Comparing methods with experiment: lattice constant c

Sr2NiReO6 (I4/m): calculated: r2SCAN meta-GGA 8.019 Å | expt.: 7.918 Å (diffraction)
B13P2 (R-3m): calculated: r2SCAN meta-GGA 12.65 Å | expt.: 11.85 Å
ilmenite NaBiO3: calculated: DFT (PBEsol) 16.01 Å; PBE0 16.09 Å; DFT (PBE) 16.28 Å | expt.: 16.02 Å (diffraction); 15.989 Å (neutron powder diffraction)
Li2CN2 (I4/mmm): calculated: r2SCAN meta-GGA 8.715 Å; DFT (PBEsol) 8.696 Å; DFT (PBE) 8.724 Å | expt.: 8.67 Å (tetragonal); 8.668 Å (diffraction)
MgRh6As4 (P-6m2): calculated: DFT (PBEsol) 3.612 Å | expt.: 3.612 Å (diffraction)
Gd3FeGaS7 (P63): calculated: PBE+U 6.238 Å | expt.: 6.128 Å (293 K, X-ray diffraction)
α-NaS: calculated: DFT (PBEsol) 5.268 Å; r2SCAN meta-GGA 5.352 Å; DFT (PBE) 5.383 Å | expt.: 5.394 Å (X-ray rotation and powder photographs)
24R-SiC (R3m): calculated: r2SCAN meta-GGA 60.4 Å; DFT (PBE) 60.73 Å; DFT-LDA 60.18 Å | expt.: 52.89 Å (21R); 67.86 Å (27R)